Computed values

## Ga2AlBP4 (R3m)
r2SCAN0+SOC results
atomic volume: 18.0 A^3/atom

## Rb2ZnGeS4 (I-42m)
TM results
atomic volume: 24.3 A^3/atom

## Cu2S3Si (No. 44), -0.75% equibiaxial strain in (010)
MS0 results
atomic volume: 17.2 A^3/atom

## As2CdPb (No. 115)
GGA-PBEsol results
atomic volume: 29.5 A^3/atom

## GeNi3Si2 (No. 99)
mBEEF results
atomic volume: 12.4 A^3/atom

## Sc2C (discandium carbide) (No. 58)
MS-B86bl results
atomic volume: 17.4 A^3/atom

## CsRb2Ir3S6 (Cm), +2% biaxial strain in the (001) plane
PET-MAD-S 1.6+D3(BJ) (machine-learned potential) results
atomic volume: 21.8 A^3/atom

## AlAuHf (No. 38)
mBEEF results
atomic volume: 17.5 A^3/atom

## BInN2 (No. 115), uniaxial strain ∥ [001]: -1.5%
r²SCAN results
atomic volume: 10.0 A^3/atom

## IrPtSi (No. 216)
HSE results
atomic volume: 14.8 A^3/atom

## BaFGe (No. 166)
SevenNet-l3i5 (machine-learned potential) results
atomic volume: 25.5 A^3/atom

## alpha-LiAlO2 (R-3m)
r²SCAN results
atomic volume: 8.0 A^3/atom
experimental value: LiAlO2 (P41212): volume 10.43 Å³/atom (345 K, diffraction)

## C4Si3Ti (No. 115)
WC results
atomic volume: 11.2 A^3/atom

## CdHg2MgS4 (No. 121)
GGA-PBEsol results
atomic volume: 24.5 A^3/atom

## Au3AsS4 (Pmn21)
r2SCANh+SOC results
atomic volume: 25.9 A^3/atom

## Pb2AlTaO6 (Fm-3m)
SevenNet-l3i5 (machine-learned potential) results
atomic volume: 12.4 A^3/atom

## TlInSe2O6F2 (Pm)
GGA-PBEsol results
atomic volume: 15.5 A^3/atom

## MnNb2 (No. 139)
r2SCAN+rVV10 results
atomic volume: 15.5 A^3/atom

## magnesium aluminium oxide spinel (No. 227), -2.4% equibiaxial strain in (111)
rigid-ion Morse (force field) results
atomic volume: 9.1 A^3/atom
experimental value: unstrained MgAl2O4 (Fd-3m): volume 9.42 Å³/atom (diffraction)

## Bi2CaIn (No. 12)
HSE results
atomic volume: 29.5 A^3/atom

## β-elemental tin (No. 141), +1.2% equibiaxial strain in (100)
MS1 results
atomic volume: 27.0 A^3/atom
experimental value: unstrained Sn (I41/amd): volume 27.06 Å³/atom (298 K, diffraction)

## TiS (titanium monosulphide) (No. 187)
LDA results
atomic volume: 14.0 A^3/atom
experimental value: TiS (R-3m): volume 14.86 Å³/atom (diffraction)

## IrSbV (No. 216), under 2.5 GPa
r²SCAN results
atomic volume: 18.4 A^3/atom

## SrCaCdAsSb (Cmc21), -1% uniaxial strain along [100]
MS0 results
atomic volume: 29.6 A^3/atom